| Compound | Symmetry | Case | observed | Theory | Remark | Result |
|---|---|---|---|---|---|---|
| RbNaMg2Bi2 | P4mm, no. 99 | - | - | PBEsol+D3(BJ) | doubtful: the gap is so narrow that the bands may be inverted | me* 0.04 m_0 |
| MnCoSe2 | P-4m2 | - | - | LDA (VWN) | doubtful | total magnetic moment per atom 0.31 μB per atom |
| CuHf2P3 | P-4m2, no. 115 | - | - | DFT-PBEsol | - | lowest Γ-point phonon frequency excluding acoustic modes (imaginary reported as negative) 61.36 1/cm |
| Zr2InC | R-3m, no. 166 | - | - | LDA (VWN) | - | N(E) within ~0.2 eV of EF 0.306 states/eV per atom; Fermi-surface average of vF 5.174 10⁵ m/s |
| NaYS2 | R-3m | - | volume 22.49 Å³/atom (302 K, diffraction) | DFT (LDA) | - | volume 21.3 A^3/atom |
| AgCu2Al | Ama2 | on the lattice of AgCu2Sn | - | DFT (r2SCAN) | - | electron-phonon coupling constant λ 0.661; 300 K electron mean free path 7.426 nm |
| Zr3S4Te2 | P3m1, no. 156 | under biaxial strain of -3% in the (0001) plane, other dimensions fixed | - | DFT (LDA) | - | N(E) within ~0.2 eV of EF 0.287 states/eV per atom |
| CrAs2 | C2/m, no. 12 | +3% axial strain in the [001] direction | - | DFT (r2SCAN) | - | lowest Γ-point phonon frequency excluding acoustic modes (imaginary reported as negative) 131.3 1/cm |
| cubic Nb3Sn | - | - | - | SCAN+rVV10 | doubtful: the average over energy may be far from the value at the Fermi level itself, and can even change the other way | N(E) within ~0.2 eV of EF 1.406 states/eV per atom |
| Ga2Se3 | Cm, no. 8 | - | Ga2Se3 (Cc): volume 24.56 Å³/atom (diffraction) | DFT-PBEsol | - | volume 26.9 A^3/atom |
| CdSn2Se2Te | P3m1 | +3% biaxial strain in the (0001) plane, other dimensions held | - | PET-MAD-S 1.6 (machine-learned potential) | without LO-TO splitting | highest-frequency Γ mode without LO–TO splitting 147 1/cm |
| VTa | Cmmm | on the lattice of VMo | - | DFT-PBEsol | - | N(E) within ~0.2 eV of EF 1.486 states/eV per atom; Fermi-surface average of vF 4.469 10⁵ m/s; direction-averaged Drude plasma frequency 8.565 eV; direction-averaged ρλ 3.698 10⁻¹⁶ Ω m² |
| TaW2Ru2 | I4/mmm, no. 139 | - | - | DFT-PBEsol | - | volume 15.4 A^3/atom |
| AgAl5 | Pmmm | - | - | hybrid DFT (HSE06) | - | volume 16.6 A^3/atom |
| Tl2BaSn2Te4 | C2/m, no. 12 | - | - | DFT-PBEsol | - | volume 34.5 A^3/atom |
| RaPbSe2 | R-3m | - | - | optB88-vdW | - | enthalpy of formation -1.30 eV per atom |
| NiAs-type NbS | - | +1% axial strain in the [1-100] direction | - | hybrid DFT (HSE06) | - | N(E) within ~0.2 eV of EF 0.546 states/eV per atom; Fermi-surface average of vF 6.588 10⁵ m/s; strain energy Es 0.977 meV per atom; σ (uniaxial, tension positive) 2.056 GPa |
| Zn3InAlS6 | R3m, no. 160 | - | - | HSE06+D3(BJ) | - | calculated VBM–CBM gap 0.86 eV |
| MgAgPtZn | F-43m | - | - | DFT-PBEsol | - | bulk modulus 125 GPa |
| Zn5S2SeTe2 | Cm | +2% biaxial strain in the (001) plane, other dimensions held | - | DD-r²SCANH+SOC | - | calculated VBM–CBM gap 2.11 eV |
| Ba2ScAgO4 | P4/mmm, no. 123 | - | - | MACE-MPA-0+D3(BJ) (machine-learned potential) | - | enthalpy of formation -2.64 eV per atom |
| KRbAl2Si2 | P4mm, no. 99 | - | - | DFT (LDA) | - | enthalpy of formation -0.13 eV per atom |
| BaPtO3 | C2/m, no. 12 | - | - | DFT (r2SCAN) | - | low-frequency dielectric constant 16.7 |
| LiAgS | Pmn21, no. 31 | - | - | DFT (r2SCAN) | - | calculated VBM–CBM gap 1.35 eV |
| Ba2AgAu4As3 | P-4m2, no. 115 | - | - | rSCAN | - | calculated VBM–CBM gap 0.00 eV |
| γ-GaSe | R3m | -1% uniaxial strain along [1-100] | unstrained GaSe (γ, R3m): highest zone-centre phonon 307.4 cm⁻¹ (single crystal, 298 K, A1 mode, Raman scattering) | HSE06+D3 | without LO-TO splitting | highest-frequency Γ mode without LO–TO splitting 313 1/cm |
| Nb3In | Pm-3n, no. 223 | under an applied pressure of 12 GPa | Nb3In (Pm-3n) at ambient pressure: volume 18.64 Å³/atom (diffraction) | hybrid DFT (HSE06) | - | volume 17.3 A^3/atom |
| Ir4P4TeSe3 | R3, no. 146 | - | - | DFT (r2SCAN) | - | direction-averaged hole mass mh (harmonic mean) 0.553 m_0 |
| Hf3In2Al | P4/mmm, no. 123 | - | - | rev-vdW-DF2 | - | N(E) within ~0.2 eV of EF 0.690 states/eV per atom |
| Ca2MgVO4 | Cmmm | - | - | DFT (r2SCAN) | not the ground state | enthalpy of formation -2.76 eV per atom |
| CdZn2HgSeTe3 | Cm, no. 8 | under biaxial strain of +2% in the (001) plane, other dimensions fixed | - | DFT (r2SCAN) | without LO-TO splitting | highest-frequency Γ mode without LO–TO splitting 169 1/cm |
| Cu2Al3 | P-3m1 | on the lattice of Pt2Al3 | - | DFT (LDA) | - | N(E) within ~0.2 eV of EF 0.325 states/eV per atom |